| crystal | space group | case | method | remark | result | expt. |
|---|---|---|---|---|---|---|
| Pb2ZrNbO6 | P4/mmm | - | SevenNet-0 (machine-learned potential) | - | G_H 58.40 GPa; VRH Young's modulus 156.2 GPa; single-crystal elastic constant C11 232.7 GPa; single-crystal elastic constant C12 150.8 GPa; single-crystal elastic constant C13 96.05 GPa; single-crystal elastic constant C33 291.3 GPa | - |
| TiMoN2 | P-6m2 | +2.4% uniaxial strain along [1-100] | PBE | - | near-Fermi-level density of states (DOS, window half-width ≈ 0.2 eV) 0.626 states/eV per atom; mean Fermi velocity ⟨v_F⟩ 2.622 10⁵ m/s; ΔE vs. the undeformed cell 6.975 meV atom⁻¹; uniaxial stress σ (positive in tension) 9.780 GPa | - |
| cubic nickel zinc germanide (Ni2ZnGe) | Fm-3m | - | r²SCAN | without LO-TO splitting | highest phonon wavenumber at q = 0 (without LO–TO splitting) 219 cm-1 | - |
| Pt2PdNiGe4 | Pm | - | optB88-vdW | - | computed energy band gap 0.00 eV | - |
| WGeSi | I4mm | - | PBEsol | - | θ_D from elastic constants 525.9 K | - |
| orthorhombic RuB2 | - | +0.8% biaxial strain in the (001) plane | LDA | - | near-Fermi-level density of states (DOS, window half-width ≈ 0.2 eV) 0.218 states/eV per atom | - |
| orthorhombic sodium lithium chromium oxide (NaLiCrO4) | Cmcm | - | optB88-vdW | - | computed energy band gap 2.53 eV | - |
| ilmenite-type MgGeO3 | R-3 | - | rigid-ion Morse (force field) | - | volume per atom 9.9 Å^3/atom | volume 9.67 Å³/atom (diffraction) |
| monoclinic yttrium scandium tantalum oxide (YScTa2O8) | P2 | +1.5% biaxial strain in the (001) plane | PBEsol | - | computed minimum vertical band gap 4.131 eV | - |
| ordered WS1.5Se0.5 | - | nanosheet, +1% uniaxial strain in its plane, at right angles to a shortest lattice vector | HSE06 | - | computed energy band gap 2.39 eV | - |
| cubic cesium sodium nickel fluoride (CsNaNiF6) | F-43m | - | PBE+U | - | electron effective mass 3.36 m_e | - |
| orthorhombic TiSiO4 | Cmmm | - | PBE | - | electron effective mass 0.83 m_e | - |
| orthorhombic strontium zirconium titanium oxide (Sr4ZrTi3O12) | Pmmm | at 4 GPa | PET-MAD-S 1.6 (machine-learned potential) | - | volume per atom 12.2 Å^3/atom | - |
| orthorhombic Ge2CO6 | C222 | on the lattice of Si2CO6 | PBEsol+D3 | doubtful | harmonic mean of the directional hole effective masses 2.774 m_e | - |
| cubic Li-Al compound LiAl | Fd-3m | on the lattice of LiIn | r²SCAN | - | near-Fermi-level density of states (DOS, window half-width ≈ 0.2 eV) 0.178 states/eV per atom; mean Fermi velocity ⟨v_F⟩ 5.669 10⁵ m/s | - |
| hexagonal niobium iron silicide (NbFe6Si6) | P6/mmm | - | SevenNet-0 (machine-learned potential) | - | volume per atom 11.8 Å^3/atom | - |
| monoclinic Sn2Ge2SeTe3 | Cm | -1% uniaxial strain along [001] | PBEsol | doubtful: the gap is so narrow that the bands may be inverted | harmonic mean of the directional hole effective masses 0.289 m_e | - |
| rhombohedral Ti4VCN4 | R3m | -1% uniaxial strain along [0001] | r²SCAN | - | near-Fermi-level density of states (DOS, window half-width ≈ 0.2 eV) 0.446 states/eV per atom | - |
| Sc2Ga2AlN5 | R3m | - | MACE-MPA-0 (machine-learned potential) | - | ΔH_f -1.02 eV atom⁻¹ | - |
| hexagonal niobium tungsten molybdenum selenide (NbWMo2Se8) | P-6m2 | - | rVV10 | - | near-Fermi-level density of states (DOS, window half-width ≈ 0.4 eV) 0.226 states/eV per atom | - |
| zincblende CdSe | F-43m | - | AM05 | - | volume per atom 28.6 Å^3/atom | CdSe (P63mc): volume 28.05 Å³/atom (diffraction) |
| ordered GeS0.5Se0.5 | - | nanosheet, +2% biaxial strain in its plane | r2SCAN+rVV10 | - | EA 3.38 eV | - |
| orthorhombic W-Ir-Cu compound W2IrCu | Pmm2 | on the lattice of W2IrPt | PW91 | - | near-Fermi-level density of states (DOS, window half-width ≈ 0.2 eV) 0.688 states/eV per atom; mean Fermi velocity ⟨v_F⟩ 3.893 10⁵ m/s | - |
| vanadium selenide (VSe2) | - | nanosheet | LDA | - | work function φ 5.24 eV | - |
| Sb2Te3 | - | sheet | HSE06@PBE | - | EA 4.17 eV | - |
| InGaSe2 | P3m1 | +1.5% biaxial strain in the (0001) plane | GLLB-SC | - | electron effective mass 0.12 m_e | - |
| rhombohedral hafnium aluminum carbide (Hf5Al2C3) | R-3m | -3.6% uniaxial strain along [11-20], other dimensions held | PBE | - | ΔE vs. the undeformed cell 22.37 meV atom⁻¹; uniaxial stress σ (positive in tension) -12.86 GPa | - |
| tetragonal perovskite CsAgF3 | - | +2.25% uniaxial strain along [110] | PBE | - | ⟨ε_⊥⟩ -1.018 % | - |
| Hf4TiB5 | Immm | - | r²SCAN | - | near-Fermi-level density of states (DOS, window half-width ≈ 0.2 eV) 0.536 states/eV per atom | - |
| orthorhombic GeTiO4 | Cmmm | - | GW (G0W0 from PBE) | - | computed minimum vertical band gap 2.881 eV | - |
| Co3Zn2O8 | P63mc | -1% biaxial strain in the (0001) plane | r²SCAN | - | out-of-plane strain normal to (0001) 1.062 % | - |
| CrVBi2 | P-3m1 | +1.6% biaxial strain in the (0001) plane | SevenNet-0 (machine-learned potential) | doubtful: it relaxed to a cell whose proportions differ from the given one's by over 8% | ΔE vs. the undeformed cell 2.858 meV atom⁻¹; ⟨σ_∥⟩ (tension positive) 1.303 GPa | - |